Calculated properties

Task: estimate the WC result for Ca2PBr (R-3m, No. 166).
Answer: electron effective mass 0.45 mₑ

Q: What does PET-OMAD-S (machine-learned potential) give for Mg2Si (Fm-3m) (+3% uniaxial strain along [111])?
A: The strain energy E_s is 5.488 meV atom⁻¹ and the uniaxial stress (tension positive) is 2.720 GPa.

Q: What does PBEsol on HSE06 bands with spin–orbit coupling give for InN (+0.5% uniaxial strain along [0001])?
A: The isotropically averaged hole mobility (T = 300 K) is 54.07 cm2/V·s, the longitudinal hole mobility μ_h (along the stress, T = 300 K) is 42.88 cm2/V·s and the 300 K mobility of holes averaged over directions perpendicular to the stress is 59.66 cm2/V·s.
As measured, unstrained InN (wurtzite, P63mc) has a hole mobility of 30 cm²/(V s) (300 K).

Q: What does PBEsol give for cubic ZrC (+2.25% shear strain between [110] and [001])?
A: The resistivity ρ at 300 K is 16 micro-ohm cm.
Experimentally, unstrained ZrC (Fm-3m) has a resistivity of 43 μΩ cm (before irradiation).

Q: What does PBEsol give for rock-salt InTe (-3% biaxial strain in the (111) plane)?
A: The average volume per atom is 28 Å³/atom.
Measurements on unstrained InTe (Fm-3m) find a volume of 29.22 Å³/atom (diffraction).

Task: estimate the r2SCAN result for TaMo2 (I4/mmm, No. 139).
Answer: density of states N(E) averaged over approximately E_F ± 0.2 eV 0.402 states/eV per atom and ⟨v_F⟩ 8.252 10⁵ m/s

Q: What does PBEsol give for hcp Os (at 1.5 GPa)?
A: The resistivity ρ at 300 K is 7 micro-ohm cm.
When Os (hexagonal, P63/mmc) at ambient pressure is measured, the resistivity is 9.5 μΩ cm (298 K).

Q: What does PBEsol give for rock-salt CaSe?
A: The incompressibility is 52 GPa.
Measurements on it find a bulk modulus of 51 GPa.

Q: What does GFN1-xTB (tight binding) give for zinc-blende BP (F-43m) (+2.4% uniaxial strain along [001])?
A: The electron effective mass is 0.53 mₑ.
Measurements on unstrained BP (zincblende, F-43m) find an electron mass of 0.67 m_e (300 K).

Task: estimate the PBEsol result for hcp Ca (started as hcp).
Answer: resistivity–mean free path product in the basal plane 26.85 10⁻¹⁶ Ω m², (ρλ)_c 15.82 10⁻¹⁶ Ω m² and E − E_fcc 1.93 meV atom⁻¹

Task: estimate the revPBE result for WVC2 (Pmm2, No. 25) (remark: doubtful: it includes the strain energy of another functional's geometry).
Answer: formation enthalpy -0.1 eV/atom

Q: What does PET-OMAD-S (machine-learned potential) give for half-Heusler MgCuBi (F-43m)?
A: The incompressibility is 59 GPa.

Task: estimate the PBE result for YAu (Pm-3m, No. 221) (on the lattice of YRh).
Answer: calculated E_g 0.0 eV

Q: What does PBE give for AlB2-type TiB2 (P6/mmm, No. 191) (+1% biaxial strain in the (0001) plane)?
A: The strain energy E_s is 3.440 meV atom⁻¹ and the average in-plane stress (tensile positive) is 6.444 GPa.

Task: estimate the PBEsol result for AuCd-type MoPt (+2.25% biaxial strain in the (010) plane).
Answer: density of states N(E) averaged over approximately E_F ± 0.2 eV 0.705 states/eV per atom, ⟨v_F⟩ 4.000 10⁵ m/s, free-carrier plasma energy averaged over all directions 5.123 eV, product of resistivity and electron mean free path, averaged over directions 9.358 10⁻¹⁶ Ω m², strain energy E_s 29.08 meV atom⁻¹ and average in-plane stress (tensile positive) 13.42 GPa

Q: What does PBEsol give for AlAg (P3m1, No. 156)?
A: The average volume per atom is 16 Å³/atom.
As measured, AlAg (R-3m) has a volume of 17.18 Å³/atom (diffraction).

Q: What does LDA give for cristobalite-type BPO4 (+0.5% biaxial strain in the (001) plane) (remark: doubtful)?
A: The orientationally averaged effective hole mass (harmonic average) is 2.321 mₑ.

Q: What does PBEsol give for B2NP (P-4m2, No. 115)?
A: The Debye temperature Θ_D from the average sound velocity is 1303 K.

Task: estimate the PBE result for LiI (Fm-3m, No. 225) (+1% uniaxial strain along [001]).
Answer: average volume per atom 28 Å³/atom
When unstrained LiI (Fm-3m) is measured, the volume is 27.00 Å³/atom (diffraction).

Q: What does PBEsol give for zinc-blende AlP (at 2 GPa)?
A: The average volume per atom is 20 Å³/atom.

Q: What does revPBE give for Pb2SSe (P3m1, No. 156)?
A: The calculated min. direct gap is 0.788 eV.
In experiments on PbS0.5Se0.5 (alloy, Fm-3m), the band gap is 0.33 eV (300 K).

Task: estimate the PBE result for BaB2H2 (P-3m1, No. 164).
Answer: density of states N(E) averaged over approximately E_F ± 0.2 eV 0.045 states/eV per atom

Q: What does PBEsol give for LaCuSb2 (P4/nmm, No. 129)?
A: The single-crystal elastic constant C44 is 36.03 GPa, the VRH Poisson's ratio is 0.296, the polycrystalline P-wave velocity is 3.957 km/s, the aggregate shear-wave velocity V_S is 2.129 km/s and the Debye temperature Θ_D from the average sound velocity is 245.3 K.
When LaCuSb2 (P4/nmm) is measured, the Debye temperature is 231 K (with a measured composition of LaCu₀.₉₇Sb₂, from the low-temperature heat capacity, on a single crystal).

Task: estimate the WC result for Nb6SnSb (Pm-3, No. 200) (remark: doubtful).
Answer: density of states N(E) averaged over approximately E_F ± 0.4 eV 0.813 states/eV per atom

Q: What does r2SCAN give for Mo2RhPt (P4mm, No. 99)?
A: The density of states N(E) averaged over approximately E_F ± 0.2 eV is 0.603 states/eV per atom, the ⟨v_F⟩ is 5.051 10⁵ m/s, the G_Hill is 95.37 GPa, the aggregate Young's modulus Y (VRH) is 256.2 GPa, the single-crystal elastic constant C11 is 508.7 GPa and the single-crystal elastic constant C12 is 98.00 GPa.

Task: estimate the SevenNet-l3i5 (machine-learned potential) result for α-Sn (+2.4% biaxial strain in the (111) plane, other dimensions held).
Answer: strain energy E_s 7.144 meV atom⁻¹ and average in-plane stress (tensile positive) 1.246 GPa

Task: estimate the PBE result for alpha-LiAlO2.
Answer: orientationally averaged effective hole mass (harmonic average) 1.758 mₑ

Q: What does PBEsol give for α-MgH2 (-1% uniaxial strain along [110])?
A: The aggregate shear-wave velocity V_S is 4.732 km/s and the Debye temperature Θ_D from the average sound velocity is 726.6 K.

Q: What does PBEsol on HSE06 bands with spin–orbit coupling give for NaCl-type BaTe (at 1 GPa)?
A: The directionally averaged electron mobility at room temperature is 62.64 cm2/V·s and the isotropically averaged hole mobility (T = 300 K) is 44.81 cm2/V·s.

Q: What does LDA give for Nb2C (P-3m1, No. 164) (at 6 GPa)?
A: The average volume per atom is 13 Å³/atom.

Task: estimate the PET-OMAD-S (machine-learned potential) result for Zr2Ni (I4/mcm, No. 140) (at 6 GPa).
Answer: average volume per atom 17 Å³/atom
As measured, Zr2Ni (I4/mcm) at ambient pressure has a volume of 18.47 Å³/atom (diffraction).

Task: estimate the PBEsol result for AlN (+2% biaxial strain in the (0001) plane).
Answer: single-crystal elastic constant C13 100.9 GPa, single-crystal elastic constant C33 298.4 GPa, single-crystal elastic constant C44 117.7 GPa, strain energy E_s 11.15 meV atom⁻¹, average in-plane stress (tensile positive) 8.325 GPa and VRH Poisson's ratio 0.234
When unstrained AlN (P63mc) is measured, the C13 is 99 GPa and the Poisson's ratio is 0.25 (ceramic, hot-pressed). When unstrained AlN (hexagonal, P63mc) is measured, the C44 is 118 GPa (single crystal, 298 K). When unstrained AlN (wurtzite, P63mc) is measured, the C33 is 395 GPa.